Crystal	Space group	System	measured	Functional	Remark	Result
Cu₇Ag₂NiPt₂	Pmmm, no. 47	at 4 GPa	-	EAM (force field)	-	volume 12.5 Å³/atom
ZnPbO₂	P4/nmm, no. 129	+3% biaxial strain in the (001) plane, other dimensions held	-	PBE0	-	calculated smallest direct gap 2.532 eV
Zn₃MgO₄	P3m1, no. 156	+1.6% uniaxial strain along [1-100]	-	LDA	-	mean transverse strain -0.602 %
Zr₂GeSiO₈	I-4, no. 82	-2.4% uniaxial strain along [110]	-	HSE06@PBE	-	calculated smallest direct gap 6.271 eV
MgPb2TeO6	Fm-3m	+1.5% biaxial strain in the (001) plane	unstrained MgPb2TeO6 (Fm-3m): highest zone-centre phonon = 761 cm⁻¹ (powder, Raman)	PBEsol	without LO-TO splitting	highest zone-center phonon frequency 743 cm-1
Pb3SnS2Se2	Pmmm	-3% uniaxial strain along [100], other dimensions held	-	PBE	-	mean distance to the nearest neighbour 2.987 Å; shortest distance from Pb to its first shell of neighbours 2.992 Å; longest distance from Pb to its first shell of neighbours 3.038 Å
NbCrN2	P3m1	-	-	PET-OMat-S (machine-learned potential)	-	volume 12.0 Å³/atom
CuLiCl₂	P4/mmm, no. 123	-	-	PBEsol+D3(BJ)	-	volume 15.3 Å³/atom
CoSi₂ (cobalt disilicide)	P6/mmm, no. 191	at 4 GPa	-	r²SCAN	doubtful: it includes the strain energy of another functional's geometry	enthalpy relative to the P-3m1 structure 520.9 meV/atom
MoIrSi	F-43m	on the lattice of MoCoSi	-	PBE	-	mean distance to the nearest neighbour 2.402 Å; mean distance from the Ir site to its 8 nearest neighbours 2.402 Å
MoHfN₂	P-6m2, no. 187	-	-	PET-MAD-S 1.6 (machine-learned potential)	-	bulk modulus 237 GPa
Zn₂CdMgO₄	P3m1, no. 156	-0.75% biaxial strain in the (0001) plane	-	PBEsol	-	lattice constant a 3.291 Å; lattice constant c 10.90 Å; density 5.384 g/cm³; mean distance to the nearest neighbour 1.988 Å; shortest distance from Cd to its first shell of neighbours 2.145 Å; longest distance from Cd to its first shell of neighbours 2.208 Å